compound, space group, measured, method, volume at 300 K with vibrations by PBEsol [Å³ per atom]
LaRh5Pd2Ga9 intermetallic, I4mm, -, "PBEsol, at 300 K with vibrations", 15.45
Zr3Nb6Ge2C7, R-3m, -, "PBEsol, at 300 K with vibrations", 13.02
sodium lanthanum sulfide (NaLa3S4), Pm-3m, -, "PBEsol, at 300 K with vibrations", 24.45
hafnium zirconium sulfide (HfZr2S), P-6m2, -, "PBEsol, at 300 K with vibrations", 20.34
magnesium boride (MgB4), Pnma, volume = 9.04 Å³/atom (diffraction), "PBEsol, at 300 K with vibrations", 8.97
Mo2LaSi2B, P4/mmm, -, "PBEsol, at 300 K with vibrations", 16.72
Pd5Ga3 intermetallic, Cmmm, Pd5Ga3 (Pbam): volume = 14.35 Å³/atom (diffraction), "PBEsol, at 300 K with vibrations", 14.52
ThVB4, Cmmm, -, "PBEsol, at 300 K with vibrations", 10.80